PET-OMat-S+D3(BJ) (machine-learned potential) run on rhombohedral Mg₆ZnS₇ [#166], uniaxial [0001] strain of +2%, laterally clamped finished: ΔE vs. the undeformed cell = 3.152 meV atom⁻¹, σ (uniaxial, tension positive) = 2.984 GPa
PBE run on rhombohedral Mn₃Cr₃O₈ [#166] (remark: not the ground state) finished: ΔEf = -1.7 eV/atom
PBEsol run on monoclinic TiSiO₄ (titanium orthosilicate) [#3] finished: K0 = 14 GPa
PBEsol run on InGaAsSb [Pmm2], -0.75% biaxial strain in the (010) plane finished: ΔE vs. the undeformed cell = 1.116 meV atom⁻¹, mean biaxial stress (tension positive) = -0.798 GPa
r2SCAN+rVV10 run on monoclinic HfS₃ (hafnium trisulfide) [#11], (001) biaxial strain, ε = +1.5% finished: ΔE vs. the undeformed cell = 4.318 meV atom⁻¹, mean biaxial stress (tension positive) = 2.280 GPa
r²SCAN run on tetragonal BaCaTi₂O₆ [#123] finished: cell volume per atom = 12 Å³/atom
AM05 run on rhombohedral ordered PbSe₀.₅Te₀.₅ [#166], pressurized to 2 GPa finished: lowest zone-centre optic mode frequency (negative when imaginary) = 61.03 1/cm
revPBE run on ordered W₀.₅Mo₀.₅S₂, isolated sheet, at the lattice parameters of WMoSe₄ finished: calculated smallest direct gap = 1.265 eV
r²SCAN run on CsCl-type LiHg [#221] finished: cell volume per atom = 18 Å³/atom [lab value: volume 17.76 Å³/atom (diffraction)]
MACE-MPA-0 (machine-learned potential) run on tetragonal La₂MnVO₆ [#123] finished: lowest zone-centre optic mode frequency (negative when imaginary) = -86.36 1/cm
PBE0@PBE run on tetragonal ordered InP₀.₅As₀.₅ [#115] finished: calculated energy gap = 1.4 eV
PBEsol run on RbCuMnS2 [I-4m2], -4.5% biaxial strain in the (001) plane, other dimensions held finished: magnetic moment = 1.0 μB/atom
optB88-vdW run on orthorhombic TiC₂O₆ [#21] finished: cell volume per atom = 12 Å³/atom
PBEsol run on hexagonal CoRhAs [#189], pressurized to 4 GPa finished: cell volume per atom = 13 Å³/atom [lab value: CoRhAs (Pnma) at ambient pressure: volume 12.99 Å³/atom (diffraction)]
optB88-vdW run on trigonal WMo₂ReS₈ [#156], (0001) biaxial strain, ε = +1% finished: spin polarisation in the vicinity of the Fermi level = 15.51 %, highest spin magnetic moment among all atomic sites = 0.391 μ_B
AM05 run on PtNiTe2 [R3m], +0.8% biaxial strain in the (0001) plane finished: DOS within ~0.2 eV of EF = 0.512 states/eV per atom, Fermi velocity averaged over the Fermi surface = 6.835 10⁵ m/s
PET-OMAD-S (machine-learned potential) run on hexagonal SnSb (tin antimonide) [#194] finished: E − E(P6̄m2) = -95.51 meV atom⁻¹
PBE run on reidite (ZrSiO4) [I41/a], +1% biaxial strain in the (001) plane finished: ΔE vs. the undeformed cell = 2.641 meV atom⁻¹, mean biaxial stress (tension positive) = 4.447 GPa
PBEsol run on monoclinic ordered TiSi₀.₆₂₅Ge₀.₃₇₅ [#10] finished: DOS within ~0.4 eV of EF = 0.577 states/eV per atom, G_Hill = 60.41 GPa, polycrystalline Young's modulus (Hill) = 157.9 GPa
r²SCAN run on cubic V₃Mo [#225] finished: lowest zone-centre optic mode frequency (negative when imaginary) = 230.5 1/cm
PBEsol run on orthorhombic Zn₄SSeTe₂ [#38] finished: me* = 0.10 m0
PBE run on Ni2PI [Pmn21] finished: ΔEf = -0.2 eV/atom
r²SCAN run on Au3CdPb [P3m1] finished: DOS within ~0.2 eV of EF = 0.278 states/eV per atom
HSE06@PBE run on trigonal Ga₄Te₂SeS [#156] finished: calculated smallest direct gap = 0.634 eV
PBEsol run on trigonal ordered Ta₀.₅Nb₀.₅P [#156] finished: ΔEf = -0.6 eV/atom
r2SCAN+rVV10 run on InScAsI [P-6m2], at 1 GPa finished: DOS within ~0.2 eV of EF = 0.505 states/eV per atom
PBE+D3(BJ) run on trigonal ordered MoSe₁.₂₅Te₀.₇₅ [#156] finished: cell parameter a = 3.357 Å, c lattice constant = 26.18 Å, density = 7.548 g/cm3, average nearest-neighbor distance ⟨dNN⟩ = 2.594 Å
PET-MAD-S 1.6+D3(BJ) (machine-learned potential) run on tetragonal K₄SrSe₂F₂ [#123] finished: ΔEf = -1.9 eV/atom
PBE run on tetragonal Co₆Cd₂CN [#123] finished: cell volume per atom = 11 Å³/atom
PBE run on trigonal Co₇GeSi [#156] finished: cell volume per atom = 11 Å³/atom
r2SCAN+rVV10 run on h-BN [P63/mmc] finished: E − E(P6̄m2) = 2.74 meV atom⁻¹
PBE run on rhombohedral BaAl₂ZrO₆ [#155], pressurized to 2 GPa finished: cell parameter a = 5.382 Å, c lattice constant = 13.25 Å, density = 5.674 g/cm3, average nearest-neighbor distance ⟨dNN⟩ = 2.009 Å, shortest bond length from Zr to its first coordination sphere = 2.073 Å, longest Zr–X distance (X = first-shell neighbor) = 2.073 Å